DFT results

We ran HISS on Zr$_3$Ru$_3$Ge$_2$Si (P-62m) and found that its average volume per atom is 16 Å^3/atom.
When La3Ni2Si3 (Cmcm) is calculated with r2SCAN+rVV10, the average volume per atom is 22 Å^3/atom.
When BaZnO$_2$ (P3$_1$21) is calculated with r2SCAN+rVV10, the average volume per atom is 17 Å^3/atom. As measured, BaZnO2 (P3121) has a volume of 17.00 Å³/atom (diffraction).
We ran r2SCAN meta-GGA on K2NaP (P63mc) and found that its average volume per atom is 32 Å^3/atom.
When InGeGaTe3 (Fmm2) is calculated with HISS, the average volume per atom is 28 Å^3/atom.
When InAlGa₂As₂Sb₂ (No. 8) is calculated with HSE06 hybrid DFT, the average volume per atom is 27 Å^3/atom.
We ran MACE-MPA-0+D3(BJ) (machine-learned potential) on HfZrN$_2$O (I4mm) and found that its average volume per atom is 18 Å^3/atom.
When Al5P4Sb (Imm2) is calculated with GFN1-xTB (tight binding), the average volume per atom is 22 Å^3/atom.
We ran DFT (PBEsol) on CaRuO$_3$ (P6$_3$22) and found that its average volume per atom is 13 Å^3/atom. Experiment gives CaRuO3 (Pnma) a volume of 11.29 Å³/atom (diffraction).
We ran HSE06 hybrid DFT on CaPb$_2$SnTe$_4$ (P4/mmm) and found that its average volume per atom is 34 Å^3/atom.
We ran MACE-MPA-0 (machine-learned potential) on MgNi$_5$Te$_6$ (P-31m) and found that its average volume per atom is 20 Å^3/atom.
We ran r2SCAN meta-GGA on LaZn$_2$GeC (Cmcm) and found that its average volume per atom is 18 Å^3/atom.